crystal	symmetry	system	theory	remark	result	observed
GaAlBAs$_{3}$	Pm	Si atom occupying an As lattice site (Si$_{\mathrm{As}}$) (site 6 of 6), 1/24 substitution	DFT-HSE06	-	substitution energy 1.2 eV	-
ZrSn$_{2}$S$_{5}$Se	Cm	isolated sheet, layer count 1	HSE06+D3	-	calculated direct gap E$_{g}$,dir 1.792 eV	-
Nb$_{2}$CoIrPb$_{2}$	P$\bar{4}$m2	-	SevenNet-0 (machine-learned potential)	-	Debye temperature from elastic wave velocities 160.5 K	-
Ag$_{2}$HPO$_{4}$ (silver hydrogen phosphate)	P3$_{1}$12	Ni atom occupying an Ag lattice site (Ni$_{\mathrm{Ag}}$) (5-fold site), 1/6 substitution	r²SCAN+rVV10	-	substitution energy 0.2 eV	-
Ti3Mo5	C2/m	(010) surface, 11.2 Å film	DFT-r2SCAN	-	mean density of states in a window of roughly ±0.2 eV centred on E$_{F}$ 1.030 states/eV per atom	-
Hf$_{3}$Sc$_{3}$Rh$_{4}$In$_{6}$	Amm2	-	DFT-r2SCAN	-	calculated density 9.354 g/cc; average nearest-neighbor distance ⟨d$_{NN}$⟩ 2.813 Å; length of lattice vector a 6.586 Å; cell parameter along the b axis 12.86 Å; c lattice constant 7.422 Å; avg. distance from Hf to its 12 NNs 3.036 Å	-
(10$\bar{1}$0)-oriented HP-LaPdSn surface	-	6.6 Å thin film	DFT-PBEsol	doubtful	mean density of states in a window of roughly ±0.2 eV centred on E$_{F}$ 0.791 states/eV per atom	-
epsilon-tantalum nitride	P$\bar{6}$2m	Ga atom occupying a Ta lattice site (Ga$_{\mathrm{Ta}}$) (6-fold site), 1/18 substitution	DFT-HSE06	-	substitution energy 4.6 eV	-
Ge$_{6}$S$_{3}$SeTe$_{2}$	Pm	neutral vacant Se site (Va$_{\mathrm{Se}}$), 48-atom supercell	DFT-HSE06	-	calculated largest energy gap near the Fermi level 0.327 eV; calculated HOMO-LUMO gap 0.327 eV	-
rock-salt InAs	Fm-3m	-	DFT-PBEsol	-	mean density of states in a window of roughly ±0.4 eV centred on E$_{F}$ 0.522 states/eV per atom	-
CaY$_{2}$Ru	P4/mmm	-	DFT (LDA)	doubtful	average Fermi velocity 2.573 10⁵ m/s	-
Mg$_{2}$RhIn$_{3}$	Pmma	neutral interstitial N atom (N$_{\mathrm{i}}$), 24-site supercell, all Δμ = 0 relative to the elemental phases	DFT-PBEsol	-	E$_{f}$ 1.3 eV	-
Nb$_{3}$VIr$_{4}$	I4/mmm	-	DFT-r2SCAN	-	ΔE$_{f}$ -0.6 eV/atom	-
HfTa3C4	Cmmm	-	DFT-r2SCAN	-	length of lattice vector a 6.365 Å; cell parameter along the b axis 9.007 Å; c lattice constant 3.181 Å	-
(110)-oriented Y$_{2}$NiF$_{8}$ surface	C2/m	16.5 Å thin film	DFT-HSE06	-	electron affinity χ 1.6 eV	-
La$_{2}$Pd$_{2}$AlGa$_{3}$Ge$_{2}$	C2	-	SevenNet-0 (machine-learned potential)	-	ΔE$_{f}$ -0.7 eV/atom	-
Ag2Cu3	R-3m	(10-11) surface, 4.7 Å film	EAM (force field)	-	surface energy σ 1.1 J/m²	-
TaRu$_{5}$Si$_{4}$	-	slab cut parallel to the (101) plane, approximately 9 Å thick, indexed in the ordered unit cell, with Co on the outermost Ru sites	DFT-r2SCAN	-	total magnetic moment per atom 0.1 Bohr magnetons per atom	-
WPtAu	P4/nmm	-	PET-OMat-S (machine-learned potential)	-	wavenumber of the lowest-lying optical phonon at the Brillouin zone centre (negative if imaginary) 31.96 cm⁻¹	-
ordered HgS$_{0.5}$Se$_{0.5}$	R3m	-	PET-OMAD-S (machine-learned potential)	-	atomic volume 27 Å3/atom	-
ordered Ga$_{0.25}$Al$_{0.75}$N	P$\bar{1}$	-	HSE12	-	calculated largest energy gap near the Fermi level 4.993 eV; calculated HOMO-LUMO gap 4.993 eV	Ga0.25Al0.75N (alloy, wurtzite, P63mc): band gap = 5.25 eV (film, 300 K, deep-UV photoluminescence)
CdHg$_{2}$ZnS$_{4}$	I$\bar{4}$2m	-	DFT (LDA)	doubtful: it includes the strain energy of another functional's geometry	ΔE$_{f}$ -0.5 eV/atom	-
Mg2Cd2HgSeTe4	C2	-	DFT-r2SCAN	-	ΔE$_{f}$ -0.7 eV/atom	-
Ti4RuFe3	P4/mmm	-	DFT-PBEsol	-	wavenumber of the lowest-lying optical phonon at the Brillouin zone centre (negative if imaginary) 86.10 cm⁻¹	-